## BaAuO4 (P-1)
TASK results
remark: doubtful
m_e*: 1.86 m_0

## Ag3AlGa2Se6 (P31m, #157)
hybrid DFT (HSE06) results
atomic volume: 21.8 A^3/atom

## Ni6BSi2 (P-62m)
DFT (r2SCAN) results
atomic volume: 10.0 A^3/atom
experiment: volume 10.38 Å³/atom (diffraction)

## Ba4HfSnO8 (Cmmm, #65)
HSE06+BSE results
index of refraction at 589 nm (excitons included): 2.125